According to DFT-r2SCAN, Sn2Ge2C3 (space group R3m, No. 160) has a density of 5.981 g/cm³, a mean distance to the nearest neighbour of 1.989 Å, a lattice constant a of 3.210 Å, a lattice constant c of 78.14 Å and a mean distance from the C site to its 4 nearest neighbours of 1.937 Å.
At the WC level, Ni3AgCu2Au2 (space group R3m, No. 160) shows a density of states within about 0.2 eV of the Fermi level of 0.873 states/eV per atom.
According to DFT-PBEsol, Zn2In2GaGe (space group P1, No. 1) (remark: without LO-TO splitting) has a highest zone-center phonon of 186 cm-1.
At the DFT-r2SCAN level, Be3CdS4 (space group P-43m) (on the lattice of Be3ZnS4) shows a bulk modulus of 115 GPa.
According to DFT-PBEsol, VAu2 (space group Cmcm, No. 63) (-3% uniaxial strain along [100]) has a volume of 15.8 Å³/atom. In the lab, unstrained VAu2 (Cmcm) shows a volume of 15.93 Å³/atom (diffraction).
According to DFT-r2SCAN, BGa3Al3Sb7 (space group R3m) has a computed band gap of 0.00 eV.
At the RPA@r²SCAN level, MnCrF5 (space group C2/c, No. 15) shows a formation energy of -2.89 eV/atom.
According to r²SCAN+D3(BJ), C2N4O4S3 (space group C2/c, No. 15) (at 3 GPa) has a hole mass (harmonic mean over directions) of 2.091 m_e.